RbFeS2 (C2/c): calculated and measured properties

Density: calculated: HSE06 2.995 g/cm³; r²SCAN+rVV10 3.27 g/cm³; PBE 3.13 g/cm³; r2SCAN 3.15 g/cm³; PBEsol 3.546 g/cm³ | experiment: 3.21 g/cm³ (X-ray density, X-ray diffraction)
Magnon bandwidth: calculated: r2SCAN 235 meV | experiment: 203 meV (highest magnon energy, roughly, at 4 K, by inelastic neutron scattering, on a powder)